[MACE-MPA-0 (machine-learned potential)] Zr3Nb2Sn3 in P63/mcm, neutral Sn interstitial, 32-atom cell, from the pure elements: energy of formation = 0.17 eV
[r2SCAN+rVV10] Ca5Al4 in C2/m, neutral Al vacancy (next to 1 Al), 36-atom cell: density of states within about 0.4 eV of the Fermi energy = 0.647 states/eV per atom
[DFT (LDA)] PtF4 in I41md: mean atomic volume = 11.8 Å^3/atom [lab value: PtF4 (Fdd2): volume = 12.71 Å³/atom (293 K, diffraction)]
[DSH] PdSe2O5 in C2/c, #15: computed widest gap in the density of states around E_F = 4.585 eV, computed E_gap (HOMO-LUMO) = 4.585 eV
[DFT-r2SCAN] Sc2BiS(11-20) surface in R-3m, #166, 3.8 Å thick layer: average nearest-neighbor distance ⟨d_NN⟩ = 2.570 Å, film thickness measured between the outermost atomic centers = 3.246 Å, shortest interatomic distance = 2.467 Å
[DFT-HSE06] ordered In0.6Ga0.4Te(110) surface in I4/mmm, #139, 6.1 Å thick layer: work function = 4.48 eV
[DFT (LDA)] Mg2RhAu4 in I4/mmm, #139, neutral Rh-on-Au antisite (Rh_Au), 28 atoms per supercell, pure elements as reference (remark: doubtful: it includes the strain energy of another functional's geometry): energy of formation = 1.05 eV
[r2SCAN+rVV10] NbWMo2Se8 in Cm, #8, neutral Se vacancy (V_Se) (site 2 of 8), 24-atom simulation cell: average outward breathing displacement of the defect's nearest neighbours = -0.035 Å
[rVV10] Pb4S3Se in Pmmm, neutral S-on-Se antisite, 32-atom cell, from the pure elements: energy of formation = -0.28 eV
[DFT-PBEsol] InGa2BP4 in R3m, #160, Sn substituting for Ga (Sn_Ga) (site 2 of 2), substituted fraction x = 1/8: computed E_gap (HOMO-LUMO) = 0.000 eV
[DFT-PBEsol] InGa6Sb7 in P1, #1, neutral Ga vacancy (V_Ga) (site 1 of 6), 28 atoms per supercell, pure elements as reference: energy of formation = 1.89 eV
[DFT-HSE06] Ba4Mg3Ag(110) surface in P4/mmm, #123, 5.9 Å thick layer: computed bandgap energy = 0.00 eV
[DFT-PBEsol] AuCu5Sn3Bi3 in P3m1, neutral Sn vacancy (site 2 of 3), 36-atom cell, from the pure elements: energy of formation = 1.62 eV
[RS-DDH] CaPS3 in R-3, #148, neutral P-on-S antisite (P_S), 40-atom simulation cell: computed E_gap (HOMO-LUMO) = 1.954 eV, net spin magnetisation per cell = 1 μ_B, maximum site-projected spin moment = 0.337 μ_B
[DFT-PBEsol] Lu2MnSe4 in I41/amd, #141: lattice parameter a = 7.964 Å, lattice constant c = 11.25 Å
[DFT-PBEsol] LaInAl in P-6m2, #187, neutral Al-on-La antisite (Al_La), 36-atom simulation cell (remark: doubtful: the cell's symmetry or starting geometry may have kept it from a lower structure): average outward breathing displacement of the defect's nearest neighbours = -0.148 Å, maximum host-atom displacement = 0.440 Å